First-principles data

Compound & Symmetry & Case & experiment & Method & Cell volume per atom [Å³/atom] \\
\hline
orthorhombic LaGaO3 & Pnma & -1.5% biaxial strain in the (001) plane & unstrained LaGaO3 (Pnma): volume 11.78 Å³/atom (diffraction) & CHGNet 0.3.0+D3(BJ) (machine-learned potential) & 11.8 \\
anti-CdI2-type Ti$_2$O & P$\bar{3}$m1 & - & - & MACE-MPA-0 (machine-learned potential) & 12.2 \\